Calculated properties

Formula & Symmetry & System & Functional & Remark & Highest optical phonon frequency at Γ [1/cm] & experiment \\
\hline
rutile SnO2 & P42/mnm & - & PET-MAD-S 1.6 (machine-learned potential) & without LO-TO splitting & 760 & highest zone-centre phonon 777 cm⁻¹ (rutile, single crystal, B2g mode) \\
ordered Ir2Ge0.5Si0.5 & R-3m & - & PET-OMat-S (machine-learned potential) & without LO-TO splitting & 374 & - \\
ZrN & P63/mmc & biaxial ε∥ = +1.5%, (0001) plane & r2SCAN & without LO-TO splitting & 619 & - \\
ordered Hf0.5Zr0.5WMo & Imm2 & - & PET-MAD-S 1.6 (machine-learned potential) & without LO-TO splitting & 287 & - \\
rock-salt HfN & Fm-3m & - & RPBE & without LO-TO splitting & 474 & - \\
Ga2AlP2As & P3m1 & - & GFN1-xTB (tight binding) & without LO-TO splitting & 374 & - \\
Cs2MoNaF6 & Fm-3m & +1.2% biaxial strain in the (111) plane & PET-OMat-S (machine-learned potential) & without LO-TO splitting & 467 & - \\
BaSrTi2O6 & P4/mmm & - & PBE & without LO-TO splitting & 683 & - \\
AlBAs2 & - & atomically thin sheet & PBEsol & without LO-TO splitting & 769 & - \\
cubic ZrO2 & Fm-3m & under 4 GPa pressure & rigid-ion Morse (force field) & without LO-TO splitting & 728 & ZrO2 (monoclinic, P21/c) at ambient pressure: highest zone-centre phonon 753 cm⁻¹ (powder, Raman spectroscopy) \\
ordered In0.25Ga0.25Al0.5N & P3m1 & - & MACE-MPA-0 (machine-learned potential) & without LO-TO splitting & 786 & - \\
ordered Ga0.5Al0.5As & P3m1 & biaxial ε∥ = +2%, (0001) plane & SevenNet-0+D3(BJ) (machine-learned potential) & without LO-TO splitting & 297 & - \\
LiMgBi & P4/nmm & - & PET-OMat-S (machine-learned potential) & without LO-TO splitting & 318 & - \\
ordered InP0.75Sb0.25 & P3m1 & - & GFN1-xTB (tight binding) & without LO-TO splitting & 340 & - \\
Ba3Ru2O7 & I4/mmm & - & MACE-MPA-0 (machine-learned potential) & without LO-TO splitting & 507 & - \\
ZnIn2SiO6 & P4/mmm & - & SevenNet-0 (machine-learned potential) & without LO-TO splitting & 868 & - \\
AgCuS & Cmcm & biaxially strained by -3.6% in the (010) plane, cell otherwise fixed & LDA & doubtful: it relaxed to a cell whose proportions differ from the given one's by over 8%; without LO-TO splitting & 375 & - \\
BiNbI8 & C2/m & - & PBE+D3(BJ) & without LO-TO splitting & 216 & - \\
Ba4Zr3SnO12 & P4/mmm & +2% biaxial strain in the (001) plane & MACE-MPA-0 (machine-learned potential) & without LO-TO splitting & 738 & - \\
MgGeN2 & P3m1 & - & PET-OMAD-S (machine-learned potential) & without LO-TO splitting & 816 & - \\
TaHf3Si3Ge & Pm & - & PET-MAD-S 1.6 (machine-learned potential) & without LO-TO splitting & 434 & - \\
ordered Hg0.5Zn0.5Se & R3m & biaxial ε∥ = +1%, (0001) plane & Stillinger-Weber (force field) & without LO-TO splitting & 314 & - \\
Sr2CdP2 & Ibam & - & PET-OMat-S (machine-learned potential) & without LO-TO splitting & 269 & - \\
CdSnO2 & P4mm & under 2 GPa pressure & rev-vdW-DF2 & without LO-TO splitting & 466 & - \\
zinc-blende Sn0.5Ge0.5 & - & - & CHGNet 0.3.0 (machine-learned potential) & without LO-TO splitting & 143 & - \\
ordered Cd0.5Zn0.5S & P3m1 & - & PET-MAD-S 1.6 (machine-learned potential) & without LO-TO splitting & 328 & - \\
NbNiSi & F-43m & under 6 GPa pressure & PET-OMAD-S (machine-learned potential) & without LO-TO splitting & 320 & - \\
SnZnHgTe3 & Imm2 & - & PET-OMat-S (machine-learned potential) & without LO-TO splitting & 156 & - \\
NbW3 & Fm-3m & - & PBEsol & without LO-TO splitting & 246 & - \\
LiI & P63mc & -0.75% biaxial strain in the (0001) plane & PBEsol & without LO-TO splitting & 314 & LiI (Fm-3m): highest zone-centre phonon 144 cm⁻¹ (film, far-infrared transmission) \\
KTlAl2H8 & Cmmm & - & PBEsol & without LO-TO splitting & 1824 & - \\
rhombohedral BaTiO3 & R3m & - & PBE & without LO-TO splitting & 534 & highest zone-centre phonon 522 cm⁻¹ (single crystal, Raman scattering) \\